Calculated properties

With optB86b-vdW, we obtain for In$_2$MgSe$_6$Zn$_2$ in P1 (biaxially strained by +1% in the (100) plane) a calculated minimum direct band gap of 0.943 eV. With PET-OMAD-S (machine-learned potential), we obtain for Hf3TiS8 in R-3m a Voigt–Reuss–Hill shear modulus of 29.17 GPa, a Hill Young's modulus E$_H$ of 71.90 GPa, a highest phonon frequency at q = 0 for the cell used in the calculation of 329.2 cm-1, a Poisson's ratio (Voigt–Reuss–Hill average) of 0.232, an isotropic aggregate V$_P$ of 3.907 km s⁻¹ and a polycrystalline shear wave velocity of 2.307 km s⁻¹. With MS-B86bl, we obtain for CrFeB2 in Amm2 a formation energy of -0.37 eV/atom. With DFT-r2SCAN, we obtain for CaBi2ZrO6 in R3 a formation energy of -2.39 eV/atom. With DFT-r2SCAN, we obtain for As$_4$CuSiSnZn in I$\bar{4}$ a formation energy of -0.14 eV/atom. Calculations on ordered Zr$_{0.5}$Ti$_{1.5}$Ge in I4mm with PET-MAD-S 1.6 (machine-learned potential) yield a cell volume per atom of 17.3 Å3/atom. Calculations on tetragonal lanthanum orthoniobate with DD-r2SCANH+SOC yield a calculated minimum direct band gap of 6.794 eV. When LaNbO4 (monoclinic fergusonite, C2/c) is measured, the band gap is 4.35 eV (powder, UV-vis diffuse reflectance). Calculations on Zr2TaIr in Cmmm with DFT-HSE06 yield a calculated band gap E$_g$ of 0.00 eV. Calculations on Ga4PAs3 in P-43m with r2SCAN+rVV10 yield a calculated minimum direct band gap of 1.248 eV. In experiments on Ga4PAs3 (alloy, F-43m), the band gap is 1.72 eV (film, photoluminescence). Calculations on ordered Al$_{0.2}$Sc$_{0.4}$In$_{0.4}$N in Imm2 with DFT-HSE06 yield a calculated minimum direct band gap of 2.740 eV. With DFT-r2SCAN, we obtain for As$_4$GaNSb$_4$ in I$\bar{4}$ (remark: without LO-TO splitting) a top zone-centre optical mode of 384 cm-1. With DFT-r2SCAN, we obtain for SnGeSi4 in Imm2 a lattice parameter along the a axis of 3.995 angstrom, a cell length b of 4.000 angstrom, a lattice constant c of 17.05 angstrom, a ρ of 3.702 g/cm^3 and a ⟨d$_{NN}$⟩ of 2.425 angstrom.